Computed values

Calculations on C7H7N5O2S (P-1) (at 1.5 GPa) with OFR2 yield a computed bandgap energy of 3.58 eV.
Calculations on CaMg$_{2}$Hg$_{3}$O$_{6}$ (C2/m) with PBEsol+U yield a computed bandgap energy of 2.09 eV.
Calculations on As$_{4}$Se$_{2}$S$_{3}$ (C2/c) (-2.4% [100] uniaxial strain) with LDA yield a computed E$_{g}$^dir of 0.650 eV.
Calculations on C$_{5}$H$_{8}$Cl$_{8}$V$_{2}$O$_{5}$ (P2$_{1}$/c) (lattice fixed to that of C$_{5}$H$_{8}$Cl$_{8}$Nb$_{2}$O$_{5}$) with DD-r2SCANH yield a computed bandgap energy of 3.21 eV.
Calculations on AuAlS$_{2}$ (P4$_{2}$/m) with PET-OMat-S (machine-learned potential) yield a bulk elastic modulus of 7 GPa.
Calculations on Sr$_{2}$TaO$_{4}$ (I4/mmm) with WC (remark: doubtful: it includes the strain energy of another functional's geometry) yield an E$_{f}$ of -2.89 eV atom⁻¹.
Calculations on MoWB$_{4}$ (R$\bar{3}$m) (R$\bar{3}$m chemical order, 0% hetero-pairs) with PBEsol yield an E$_{f}$ of -0.44 eV atom⁻¹.
With LAK, we obtain for Sc$_{2}$In$_{2}$Sb$_{3}$F$_{3}$ (C2) (remark: doubtful: it includes the strain energy of another functional's geometry) an E$_{f}$ of -1.75 eV atom⁻¹.
Experimentally, PtAs2 (Pa-3) has a volume of 17.70 Å³/atom (diffraction). With rev-vdW-DF2, we obtain for PtAs$_{2}$ (Pa$\bar{3}$) a cell volume per atom of 18.6 Å^3/atom.
With MACE-MPA-0 (machine-learned potential), we obtain for Nb3Co4Ge2Si2 (Immm) a lowest zone-centre optic mode frequency (negative when imaginary) of 92.69 1/cm.
With r2SCAN, we obtain for Mo3W3Si2 (R32) (-1% biaxial strain in the (0001) plane) (remark: doubtful) a density of states N(E) averaged over approximately E$_{F}$ ± 0.2 eV of 0.425 states/eV per atom.
As measured, BaBi2Ta2O9 (I4/mmm) has a volume of 14.09 Å³/atom (diffraction). Calculations on Aurivillius-phase BaBi$_{2}$Ta$_{2}$O$_{9}$ (I4/mmm) with PBEsol yield a cell volume per atom of 13.6 Å^3/atom.
With HSE06+BSE, we obtain for Li2TaBiO6 (R3) (+3% shear strain between [0001] and [11-20]) a median optical transition energy of 6.101 eV.
Calculations on Rb$_{2}$LiAuH$_{6}$ (I4/mmm) (+1% [100] uniaxial strain) with PBEsol+D3 (remark: doubtful) yield a m$_{h}$* (harmonic average over directions) of 0.826 m0.
Calculations on Bi$_{2}$O$_{2}$Te (I4/mmm) (-0.5% [110] uniaxial strain) with HSE06 yield a computed E$_{g}$^dir of 1.732 eV.
Calculations on SnSi$_{6}$C$_{3}$ (R3m) with HSE06 yield a density of states N(E) averaged over approximately E$_{F}$ ± 0.2 eV of 0.127 states/eV per atom.
With PBEsol, we obtain for U3ReO12 (Im-3m) an E$_{f}$ of -2.68 eV atom⁻¹.
With r2SCAN, we obtain for Sc$_{2}$GeO$_{4}$ (Fd$\bar{3}$m) (at 12 GPa) a computed bandgap energy of 1.86 eV.
With r2SCAN, we obtain for LiAgAlInS4 (I-4) a cell volume per atom of 22.0 Å^3/atom.
With LDA, we obtain for Sr$_{2}$CuPBi (P2$_{1}$/m) a cell volume per atom of 27.7 Å^3/atom.
Calculations on Sc$_{8}$Ge$_{2}$N$_{2}$Se$_{3}$S (C2/m) with PBEsol yield an E$_{f}$ of -1.47 eV atom⁻¹.
Calculations on Pb$_{4}$SeS$_{3}$ (Cmmm) with HSE06 yield a computed bandgap energy of 0.81 eV.
With PBEsol, we obtain for Tl2WBr6 (No. 225) (biaxial ε∥ = -3%, (111) plane) a density of states N(E) averaged over approximately E$_{F}$ ± 0.2 eV of 0.929 states/eV per atom, a strain energy of 8.015 meV atom⁻¹ and a ⟨σ$_{∥}$⟩ (tension positive) of -1.663 GPa.
Calculations on AgAuSiSSe$_{2}$ (P2$_{1}$) with SOGGA11-X (remark: doubtful: the cells may differ in a second way, such as a distortion that only some of them made, so their differences needn't come from the stated change) yield an absorption index k at 589 nm of 0.000.
Calculations on Mg$_{2}$LiCd$_{3}$Cu$_{2}$ (C222) with SevenNet-l3i5 (machine-learned potential) yield a bulk elastic modulus of 58 GPa.
With PBEsol, we obtain for PtCo4Ni3 (Pmm2) (+2% biaxial strain in the (010) plane, other dimensions held) a net spin moment of 1.15 μ_B/atom.
With PET-OMAD-S (machine-learned potential), we obtain for TiAl$_{6}$ (C2/m) a cell volume per atom of 16.1 Å^3/atom.
Calculations on LaBi$_{2}$O$_{4}$Cl (P4/mmm) (under biaxial strain of -0.5% in the (001) plane) with HISS yield an E$_{onset}$ (α = 10 μm⁻¹) of 4.638 eV, a R at 589 nm of 14.38 %, an index of refraction n for 589 nm light of 2.221, an absorption index k at 589 nm of 0.000, an index of refraction n for 193 nm light of 3.007 and an absorption index k at 193 nm of 1.026.
With r2SCAN, we obtain for Ni3Au4 (I4/mmm) (remark: doubtful: it includes the strain energy of another functional's geometry) an E$_{f}$ of 0.08 eV atom⁻¹.
With PBE0, we obtain for BaMgAg$_{2}$V$_{2}$O$_{8}$ (P$\bar{3}$) (+1.6% [0001] uniaxial strain) a computed bandgap energy of 5.06 eV.
With AM05, we obtain for FeCo$_{3}$Ni$_{2}$ (Cmmm) a net spin moment of 1.46 μ_B/atom.
Calculations on GdH$_{3}$ (P6$_{3}$/mmc) (under biaxial strain of -2% in the (0001) plane) with r2SCAN yield a density of states N(E) averaged over approximately E$_{F}$ ± 0.2 eV of 0.024 states/eV per atom, a DOS spin polarization near E$_{F}$ of 78.36 %, a largest on-site spin moment of 6.771 μB, a strain energy of 7.079 meV atom⁻¹ and a ⟨σ$_{∥}$⟩ (tension positive) of -5.481 GPa.